Calculations on Si5C3Ge2 (P3m1) with optB88-vdW yield a computed band gap of 0.00 eV.
With DFT (PBEsol), we obtain for SnSi5 (P21/m) (+2% biaxial strain in the (001) plane) (remark: doubtful: the gap is so narrow that the bands may be inverted) a hole mass (harmonic mean over directions) of 0.227 m_e.
Calculations on antiperovskite SnSr<sub>3</sub>O (No. 221) with DFT (PBE) yield a longitudinal speed of sound in a polycrystal of 4.385 km/s, a transverse speed of sound in a polycrystal of 2.734 km/s and an elastic Debye temperature of 296.1 K.
Calculations on AuAl<sub>3</sub> (No. 221) with DFT (r2SCAN) yield a density of states within about 0.2 eV of the Fermi level of 0.346 states/eV per atom and a mean Fermi velocity of 12.88 10⁵ m/s.
Calculations on ZrPbNAs (No. 156) (external pressure of 2 GPa) with rev-vdW-DF2 yield a change in volume of -2.879 %.
Calculations on iron palladium (No. 166) with DFT (PBEsol) yield a magnetic moment of 1.60 μB/atom. In the lab, Fe0.5Pd0.5 (alloy, Fm-3m) shows a saturation moment per atom of 1.586 μB.
Calculations on SnHfGeSi<sub>3</sub>N<sub>8</sub> (No. 6) with WC (remark: doubtful) yield a hole mass (harmonic mean over directions) of 1.547 m_e.
Calculations on ordered Ge<sub>0.25</sub>Si<sub>0.75</sub>O<sub>2</sub> (No. 71) (-1.5% isotropic strain within the (010) plane) with DFT (r2SCAN) yield an electron effective mass of 0.47 m_e.
Calculations on NdNiGa4 (Cmcm) with DFT (PBE) yield a formation energy of -0.55 eV/atom.
Calculations on PbBaAsI (No. 25) with rev-vdW-DF2 (remark: without LO-TO splitting) yield a highest zone-center phonon of 165 cm-1.
With DFT (PBEsol), we obtain for ordered AlP<sub>0.5</sub>As<sub>0.5</sub> (No. 160) (+0.5% uniaxial deformation along [0001]) a computed smallest direct gap of 2.127 eV.
Calculations on W3Mn3B4 (Amm2) (+3% uniaxial strain along [001]) with optB86b-vdW yield a density of states within about 0.2 eV of the Fermi level of 0.576 states/eV per atom, a spin polarisation near the Fermi level of 16.74 % and a largest spin moment on one atom of 1.966 μB.
Calculations on TiZrBa<sub>2</sub>O<sub>6</sub> (No. 225) (uniaxial ε_[111] = -1.5%, ε<sub>⊥</sub> = 0) with GW (G0W0 from PBE) yield a computed smallest direct gap of 3.717 eV.
With PBE+D3(BJ), we obtain for ordered InSe<sub>0.875</sub>S<sub>0.125</sub> (No. 156) a volume of 28.9 Å³/atom.
Calculations on ordered InP<sub>0.5</sub>As<sub>0.5</sub> (No. 25) with DFT (PBEsol) yield a volume of 26.8 Å³/atom.
With vdW-DF-cx, we obtain for AgInTe<sub>2</sub> (No. 113) (+3% isotropic strain within the (100) plane) (remark: doubtful) a density of states within about 0.2 eV of the Fermi level of 0.271 states/eV per atom.